We ran GGA-PBEsol on Mg3Y2As4 in P-43m and found that its hole mass (harmonic mean over directions) is 0.472 m_e. When Cu2GeO2 in C2/c is calculated with GGA-PBEsol (remark: doubtful), the hole mass (harmonic mean over directions) is 1.345 m_e. We ran PBE+U+D3 on Cu2InAlO4 in C2/m (-1% biaxial strain in the (010) plane) (remark: doubtful) and found that its hole mass (harmonic mean over directions) is 2.432 m_e. We ran GFN1-xTB (tight binding) on Cu4ClI3 in Cm (+3.6% shear strain between [001] and [010]) and found that its hole mass (harmonic mean over directions) is 1.258 m_e, its energy relative to the unstrained cell is 1.761 meV/atom and its shear stress is 0.569 GPa. We ran MS2 on MgZnSe2 in P3m1 and found that its hole mass (harmonic mean over directions) is 0.389 m_e. When Cd2Ti2P3Cl3 in C2/m is calculated with PBE+D3(BJ) (remark: doubtful), the hole mass (harmonic mean over directions) is 0.732 m_e. We ran LDA on Sc4InGaN6 in C2/m (remark: doubtful) and found that its hole mass (harmonic mean over directions) is 0.534 m_e. When Hf2ZrTiO8 in Cm (-2% biaxial strain in the (010) plane) is calculated with GGA-PBE, the hole mass (harmonic mean over directions) is 2.668 m_e. When osmium diantimonide (OsSb2) in Pnnm is calculated with GGA-PBEsol, the hole mass (harmonic mean over directions) is 0.410 m_e. When CaZn3O4 in R3m is calculated with GGA-PBE, the hole mass (harmonic mean over directions) is 1.027 m_e. When PZT 50/50 (Pb2ZrTiO6) in Fm-3m is calculated with AM05, the hole mass (harmonic mean over directions) is 0.438 m_e. We ran rev-vdW-DF2 on Sb2SiWO8 in Pm and found that its hole mass (harmonic mean over directions) is 1.630 m_e. We ran GGA-PBEsol on ScInN2 in P4/mmm (remark: doubtful) and found that its hole mass (harmonic mean over directions) is 0.514 m_e. We ran GLLB-SC on an ultrathin sheet of SnBiSbTe4 (+3% biaxial strain in its plane) and found that its hole mass (harmonic mean over directions) is 0.509 m_e. We ran r²SCAN on SrAl2TiO6 in P4/mmm and found that its hole mass (harmonic mean over directions) is 0.667 m_e. When Mg2SnTiO6 in P4mm is calculated with r²SCAN, the hole mass (harmonic mean over directions) is 4.292 m_e. When LiBS2 in P3m1 (+2% uniaxial strain along [0001]) is calculated with LDA, the hole mass (harmonic mean over directions) is 0.865 m_e, the energy relative to the unstrained cell is 2.037 meV/atom and the uniaxial stress, positive in tension is 2.374 GPa. When WMo3Te8 in Imm2 (-0.75% uniaxial strain along [001]) is calculated with rVV10 (remark: doubtful), the hole mass (harmonic mean over directions) is 1.473 m_e. We ran WC on YGaN2 in R-3m and found that its hole mass (harmonic mean over directions) is 0.677 m_e. We ran GGA-PBEsol on CaSrSn2O6 in P4/mmm (remark: doubtful) and found that its hole mass (harmonic mean over directions) is 0.988 m_e. When lithium fluoride (LiF) in Fm-3m (at 5 GPa) is calculated with GGA-PBEsol (remark: doubtful), the hole mass (harmonic mean over directions) is 2.229 m_e. When cubic CsPbBr3 in Pm-3m is calculated with rSCAN, the hole mass (harmonic mean over directions) is 0.195 m_e. As measured, CsPbBr3 (Pnma) has a hole mass of 0.26 m_e (angle-resolved photoelectron spectroscopy). When mercuric sulfate (HgSO4) in F-43m (at 2 GPa) is calculated with GGA-PBE (remark: doubtful), the hole mass (harmonic mean over directions) is 5.958 m_e. When Cd2ZnSe3 in I-4m2 (+3% biaxial strain in the (001) plane, other dimensions held) is calculated with r²SCAN, the hole mass (harmonic mean over directions) is 0.249 m_e, the energy relative to the unstrained cell is 15.54 meV/atom and the mean in-plane stress, positive in tension is 3.113 GPa.